Cu2Te2O5Br2 (P-4): theory against experiment

Volume: calculated: r2SCAN meta-GGA 18.12 Å³/atom; r²SCAN+U 18.15 Å³/atom | experiment: 17.80 Å³/atom (diffraction)